DFT results

At the GGA-PBEsol level, Be2Cd3STe4 in R3m shows a mean atomic volume of 27.4 Å³/atom.
According to PET-OMat-S (machine-learned potential), Cu6InSn intermetallic in Fm-3m has a lowest q = 0 optical phonon frequency ν_opt (minus sign if imaginary) of 71.15 cm-1.
At the GGA-PBEsol level, Be3Cd2Zn2Se7 (beryllium cadmium zinc selenide) in R3m shows a theoretical bandgap energy of 1.17 eV.
At the GGA-PBEsol level, A7 P in R-3m shows a mean atomic volume of 15.1 Å³/atom. Experiment gives P (Cmce) a volume of 19.03 Å³/atom (293 K, diffraction).
According to PET-MAD-S 1.6+D3(BJ) (machine-learned potential), Cd5Se3Te3Zn in P3m1 has a mean atomic volume of 30.3 Å³/atom.
According to r²SCAN, AlPbO3 (aluminum lead oxide) in P-31m has a lattice constant a of 5.058 Å, a c of 6.738 Å, a ρ of 6.278 g/cm³ and a mean nearest-neighbour distance of 1.935 Å.
According to rSCAN, CoNiAl2 intermetallic in P4/mmm (remark: doubtful: it includes the strain energy of another functional's geometry) has a formation energy per atom of -0.63 eV per atom.
At the r²SCAN level, AgF6Sb in R-3 (remark: doubtful: it relaxed to a cell whose proportions differ from the given one's by over 8%) shows a theoretical bandgap energy of 2.33 eV.
At the GGA-PBEsol level, Ba2Rh2Zn intermetallic in R-3m (remark: doubtful: the cell's symmetry or starting geometry may have kept it from a lower structure) shows a lowest q = 0 optical phonon frequency ν_opt (minus sign if imaginary) of 27.27 cm-1.
At the LDA (VWN) level, Ta3W3Li4 intermetallic in Amm2 shows a theoretical bandgap energy of 0.00 eV.
At the HSE level, AsBe2Na2P in P-6m2 shows a theoretical lowest direct band-gap energy E_dir of 2.229 eV.
According to GGA-PBEsol, Al3AsNP in Imm2 (-3% biaxial strain in the (001) plane) has a mean atomic volume of 16.6 Å³/atom.